Calculated properties

With DFT (PBE), we obtain for cubic Rb2AgFeF6 (rubidium silver iron fluoride) (No. 225) a formation energy of -2.25 eV atom⁻¹.
Calculations on cubic MnNpF6 (manganese neptunium fluoride) (No. 225) with r²SCAN+U yield a formation energy of -3.59 eV atom⁻¹.
Calculations on tetragonal intermetallic ScIrPt2 (No. 123) with r2SCAN meta-GGA yield a formation energy of -0.93 eV atom⁻¹.
Calculations on cubic Ba2AcBiO6 (barium actinium bismuth oxide) (No. 225) with r²SCANh yield a formation energy of -2.50 eV atom⁻¹.
Calculations on trigonal copper chromium diselenide (CuCrSe2) (No. 164) with r²SCAN+rVV10 yield a formation energy of -0.53 eV atom⁻¹.
Calculations on hexagonal intermetallic Zr5Al3 (No. 193) with r2SCAN meta-GGA yield a formation energy of -0.39 eV atom⁻¹. In the lab, Zr5Al3 (I4/mcm) shows a formation enthalpy of -384 kJ/mol (Knudsen effusion).
With DFT (PBE), we obtain for delafossite silver cobalt oxide (No. 166) a formation energy of -0.77 eV atom⁻¹.
With DFT (PBE), we obtain for Pr2Lu4O9 (C2/m) a formation energy of -3.38 eV atom⁻¹.